Calculated properties

In the lab, ScCuSi (TiNiSi type, Pnma) shows a density of 4.81 g/cm³ (X-ray density, X-ray diffraction).
Task: estimate the r2SCAN result for ScCuSi in #194.
Answer: crystallographic density D<sub>x</sub> 4.76 g/cm^3, cohesive energy E<sub>c</sub> 4.85 eV per atom and density of states at the Fermi level 0.395 per eV per atom

Experimentally, V2O3(SO4)2 (P21/c) has a volume of 13.47 Å³/atom (diffraction).
Task: estimate the r2SCAN+rVV10 result for V<sub>2</sub>O<sub>3</sub>(SO<sub>4</sub>)<sub>2</sub> in #155.
Answer: mean atomic volume 11.5 Å³ per atom

Task: estimate the r2SCAN result for an Al<sub>2</sub>Ge<sub>2</sub>O<sub>7</sub>(010) slab in #2.
Answer: surface energy 1.24 J/m^2

Task: estimate the r2SCAN result for Na<sub>8</sub>Bi<sub>3</sub>Nb<sub>4</sub>SbO<sub>24</sub> in #146.
Answer: elastic shear modulus 37 GPa and tensile modulus 96 GPa